Q: What does WC give for rock-salt silicon carbide (Fm-3m, No. 225) (remark: doubtful: it includes the strain energy of another functional's geometry)?
A: The energy relative to the P63mc (form 1) structure is 686.4 meV/atom.

Q: What does r2SCAN+D3(BJ) give for Sb4SeTe5 (P1, No. 1) (+1% biaxial strain in the (010) plane, other dimensions held)?
A: The mean distance to the nearest neighbour is 2.956 Å, the shortest distance from Se to its first shell of neighbours is 2.749 Å and the longest distance from Se to its first shell of neighbours is 2.868 Å.

Q: What does PBEsol give for CsCl-type cobalt monosilicide (Pm-3m, No. 221)?
A: The volume is 11 Å³/atom.

Task: estimate the LDA result for fcc nickel.
Answer: volume 10 Å³/atom
In experiments on it, the volume is 10.94 Å³/atom (293 K, diffraction).

Q: What does r2SCAN+D3(BJ) give for Se (selenium) (R-3, No. 148) (remark: doubtful)?
A: The lattice constant c is 4.481 Å.
As measured, Se (R-3) has a = 11.36, c = 4.43 Å (rhombohedral).

Task: estimate the MS2 result for NbWO4 (Cmmm, No. 65) (at 2 GPa).
Answer: density of states within about 0.2 eV of the Fermi level 0.487 states/eV per atom

Task: estimate the PBE result for NbRuCo2 (P4/mmm, No. 123).
Answer: calculated band gap 0.0 eV

Q: What does PBE give for SnGe4SiN8 (C2/m, No. 12)?
A: The hole mass (harmonic mean over directions) is 0.793 m_e.

Q: What does r2SCAN give for Pb2Se2VO8Cl (P2_1, No. 4)?
A: The calculated smallest direct gap is 1.627 eV.

Q: What does LDA give for MgZn3O4 (P3m1, No. 156) (-1% biaxial strain in the (0001) plane)?
A: The calculated smallest direct gap is 1.405 eV.
When Mg0.25Zn0.75O (alloy, wurtzite, P63mc) is measured, the band gap is 3.8 eV (film, 300 K, optical absorption).

Q: What does PBE0@PBE give for WSSe (R3m, No. 160)?
A: The calculated band gap is 1.9 eV.
Experimentally, WSSe (R3m) has an optical gap of 1.77 eV (film, 1 layer, 295 K, micro-photoluminescence peak).

Q: What does HSEsol give for LaCuOS (lanthanum copper oxysulfide) (P4/nmm, No. 129) (+3% uniaxial strain along [110])?
A: The calculated band gap is 2.8 eV.
In the lab, unstrained LaCuOS (ZrCuSiAs type, P4/nmm) shows a band gap of 3.1 eV.

Task: estimate the PET-MAD-S 1.6+D3(BJ) (machine-learned potential) result for HfZrTi2S8 (P3m1, No. 156) (+1.5% biaxial strain in the (0001) plane).
Answer: energy relative to the unstrained cell 4.823 meV/atom and mean in-plane stress, positive in tension 2.376 GPa

Task: estimate the MACE-MPA-0 (machine-learned potential) result for cubic CsPbF3 (Pm-3m) (+1% uniaxial strain along [111]).
Answer: volume 24 Å³/atom
As measured, unstrained CsPbF3 (Pm-3m) has a volume of 21.77 Å³/atom (diffraction).

Q: What does PET-OMAD-S (machine-learned potential) give for AgCuO2 (C2/m, No. 12) (-2% biaxial strain in the (001) plane)?
A: The volume is 12 Å³/atom.
When unstrained AgCuO2 (R-3m) is measured, the volume is 12.39 Å³/atom (diffraction).

Task: estimate the SevenNet-0 (machine-learned potential) result for TiMoCN (Cm, No. 8) (remark: without LO-TO splitting).
Answer: highest zone-center phonon 624 cm-1

Q: What does r2SCAN give for HfCrTiN3 (Imm2, No. 44)?
A: The density of states within about 0.2 eV of the Fermi level is 0.297 states/eV per atom, the spin polarisation near the Fermi level is -23.69 % and the largest spin moment on one atom is 2.686 μB.

Q: What does PBEsol give for Cd2SeTe (R-3m, No. 166)?
A: The volume is 25 Å³/atom.

Q: What does PBE give for Ti2SeS (Imm2) (remark: doubtful)?
A: The density of states within about 0.2 eV of the Fermi level is 0.210 states/eV per atom.

Task: estimate the SevenNet-l3i5 (machine-learned potential) result for LiAgGa2 (Fm-3m, No. 225).
Answer: elastic constant C11 43.76 GPa, elastic constant C12 49.11 GPa and elastic constant C44 3.92 GPa

Q: What does PBE give for Y4Ni9Ge5 (R-3m)?
A: The magnetic moment is 0.0 μB/atom.

Q: What does WC give for InTe (indium monotelluride) (C2/m, No. 12) (remark: doubtful: the gap is so narrow that the bands may be crossed or inverted)?
A: The calculated band gap is 0.1 eV.
Experimentally, InTe (I4/mcm) has a band gap of 0.22 eV (polycrystal, optical absorption).

Q: What does PET-OMat-S+D3(BJ) (machine-learned potential) give for CsRbGe2I6 (P4/mmm, No. 123)?
A: The lowest optical phonon at the zone centre (negative if imaginary) is -93.97 cm⁻¹.

Task: estimate the EAM (force field) result for Ni2PtPd (Pmmm, No. 47).
Answer: shear modulus (Hill average) 56.04 GPa, Young's modulus (Hill average) 153.6 GPa, Poisson's ratio (Hill average) 0.370, longitudinal speed of sound in a polycrystal 4.466 km/s, transverse speed of sound in a polycrystal 2.029 km/s and elastic Debye temperature 291.3 K

Task: estimate the PBE result for Y2In3BN6 (Cm).
Answer: volume 15 Å³/atom

Q: What does WC give for BiSbSe3 (C2, No. 5) (remark: doubtful: the gap is so narrow that the bands may be inverted)?
A: The hole mass (harmonic mean over directions) is 0.514 m_e.

Task: estimate the r2SCAN result for Ca2ZrTiO6 (Pmm2, No. 25) (on the lattice of Pb2ZrTiO6).
Answer: calculated band gap 3.0 eV

Q: What does PBEsol give for TiSiO4 (F-43m) (remark: without LO-TO splitting)?
A: The highest zone-center phonon is 1071 cm-1.

Q: What does PBEsol give for CaTl2Si2 (P4mm, No. 99) (+0.5% biaxial strain in the (110) plane) (remark: doubtful)?
A: The density of states within about 0.2 eV of the Fermi level is 0.237 states/eV per atom.

Task: estimate the MEAM (force field) result for Fe6CoNi5 (P4/mmm, No. 123) (+3% biaxial strain in the (001) plane).
Answer: energy relative to the unstrained cell 15.03 meV/atom and mean in-plane stress, positive in tension 5.781 GPa

Q: What does PET-OMat-S (machine-learned potential) give for LiVOS (P3m1, No. 156) (remark: doubtful: it relaxed to a cell whose proportions differ from the given one's by over 8%)?
A: The elastic constant C11 is 99.31 GPa, the elastic constant C12 is 114.0 GPa, the elastic constant C13 is 19.46 GPa, the elastic constant C33 is 140.7 GPa and the elastic constant C44 is -224.5 GPa.

Task: estimate the optB88-vdW result for HfZrS3Se (P3m1, No. 156) (+3.6% biaxial strain in the (0001) plane).
Answer: lowest optical phonon at the zone centre (negative if imaginary) 21.69 cm⁻¹